Calculated properties

With rigid-ion Morse (force field), we obtain for Cu2SrO2 (space group I4_1/amd, tetragonal) (+1.6% biaxial strain parallel to (001)) (remark: doubtful: it relaxed to a cell whose proportions differ from the given one's by over 8%) a V/N of 14.0 Å^3/atom. Calculations on SiZrO4 (space group I-4m2) (-3.6% biaxial strain in the (001) plane) with SevenNet-l3i5 (machine-learned potential) yield a V/N of 11.5 Å^3/atom. As measured, unstrained SiZrO4 (I41/amd) has a volume of 10.99 Å³/atom (diffraction).